Simulation summary

According to r²SCAN+U, Sr2NiTeO6 [Fm-3m] has a computed energy band gap of 2.75 eV. In experiments on Sr2NiTeO6 (C2/m), the band gap is 3.71 eV (powder, 298 K, diffuse reflectance).
At the HSE06 level, Ba1 Cd1 O8 S2 [C2/m, no. 12] shows a formation energy from the elements of -1.89 eV atom⁻¹.
At the r2SCAN level, B4 Mo1 W1 [P-6m2, no. 187] shows a bulk modulus K of 324 GPa.
At the r2SCAN level, Au1 Cs2 O4 Pd1 [Amm2, no. 38] shows a ρ_calc of 5.39 g/cm3, an atomization energy per atom of 3.45 eV atom⁻¹ and a density of states at the Fermi level of 0.371 per eV per atom.
At the r2SCAN level, K4 P2 Zn1 [R-3m, no. 166] shows a formation energy from the elements of -0.53 eV atom⁻¹.
At the r²SCAN0 level, Al3 Cs2 F12 Li1 [R-3m, no. 166] shows a computed energy band gap of 11.10 eV.
At the PBEsol against the same structure level, Be2 Ca1 N2 [P-3m1, no. 164] (compare: structure) shows a ΔE (PBEsol) with respect to the trial's reported lower-lying structure of 45 meV/atom.
At the r2SCAN level, Fe4 Li3 Se4 [Cmm2, no. 35] shows a net magnetic moment μ of 0.00 μB per atom.
According to r2SCAN, Al2 Lu1 O6 Y1 [P21/m, no. 11] has a ρ_calc of 6.84 g/cm3, a decomposition energy (negative if stable) of 10 meV/atom and an atomization energy per atom of 6.89 eV atom⁻¹.
According to PBE against the same mixture, KLi(ClO4)2 [P-3] (compare: mixture) has a PBE energy relative to the mixture of competing phases of 63 meV/atom.
At the r2SCAN level, Ni1 Sb2 Zn1 [P-3m1, no. 164] shows a net magnetic moment μ of 0.00 μB per atom.
At the r²SCAN+rVV10 level, Ga1 Mn2 Ni2 [I4/mmm, no. 139] shows a formation energy from the elements of -0.29 eV atom⁻¹.
At the the RPA on formation and cohesion (on PBE's orbitals) level, half-Heusler VCoSn shows an energy of formation from the elements within the RPA of -0.22 eV atom⁻¹ and a cohesive energy E_coh from ACFDT-RPA of 4.34 eV atom⁻¹.
According to PET-MAD, harmonic (on a structure that the potential relaxed and DFT didn't), K2 O6 Sb1 Ta1 [C2/m, no. 12] has a MLIP-predicted lowest ω_opt(Γ) (< 0 if imaginary) of 68 1/cm, a maximum phonon frequency at Γ from a machine-learned interatomic potential (no NAC) of 885 1/cm, a lowest phonon frequency at cell-doubling wavevectors from a machine-learning potential (negative if imaginary) of 23 1/cm, a frequency of the most unstable phonon mode with a machine-learned interatomic potential (negative, or 0 if all modes are stable) of 0 1/cm, a highest phonon frequency from a machine-learned interatomic potential of 904 1/cm and a MLIP-predicted mean phonon wavenumber of 337 1/cm.
According to a test of r²SCAN+U's magnetic order (no splitting calculated), Cl1 Fe1 H1 O1 [Cc, no. 9] has an average altermagnetic splitting ⟨ΔE⟩ from HSE06 of 0.000 eV.
According to PBE, lead metasilicate (PbSiO3) [P212121, no. 19] has an average volume per atom of 16.7 Å^3/atom. Measurements on PbSiO3 (P2/c) find a volume of 14.93 Å³/atom (diffraction).
At the HSEsol level, K2BrCl [R-3m] shows a computed energy band gap of 5.71 eV.
At the r²SCAN+rVV10 level, Cd1 Cl2 P4 Si4 [P-3m1, no. 164] shows an average volume per atom of 21.6 Å^3/atom.
At the r²SCAN+rVV10 level, Cu2 Se4 Si1 Tl2 [Ibam, no. 72] shows a formation energy from the elements of -0.42 eV atom⁻¹.
At the HSE06 level, strontium bromide iodide (SrIBr) [P21/c, no. 14] shows a computed energy band gap of 4.94 eV. In the lab, SrIBr (Pnma) shows an optical gap of 5.7 eV (78 K).
According to PBE, magnesium hexafluorotitanate (MgTiF6) [Fm-3m, no. 225] has a formation energy from the elements of -3.49 eV atom⁻¹.
At the PBE level, Os2 Pr1 Si2 [I4/mmm, no. 139] shows an elastic shear modulus of 86.6 GPa and a Young's modulus (Y) of 217 GPa.
According to PBE, beta-potassium silanide has a formation energy from the elements of -0.14 eV atom⁻¹.
According to r2SCAN, Al3 B1 N4 [Pmn21, no. 31] has an average volume per atom of 9.2 Å^3/atom.